Crystal & Space group & Functional & Result & observed \\
\hline
LiMn$_{6}$In$_{3}$Sb$_{3}$ (lithium manganese indium antimonide) & P$\bar{6}$m2, no. 187 & DFT-PBEsol & volume 17 Å³ per atom & - \\
Be2HgZn3S6 & P3m1 & DFT-PBEsol & energy of formation -0.7 eV per atom & - \\
KCrS$_{2}$ (potassium chromium sulfide) & R$\bar{3}$m, no. 166 & DFT-PBE & largest spin moment on one atom 2.952 μB & ordered moment = 3.04 μB (powder, for Cr, neutron diffraction) \\
La$_{2}$YAl$_{3}$O$_{9}$ (lanthanum yttrium aluminum oxide) & Cmmm, no. 65 & DFT-PBEsol & longest distance from Al to its first shell of neighbours 1.886 Å & - \\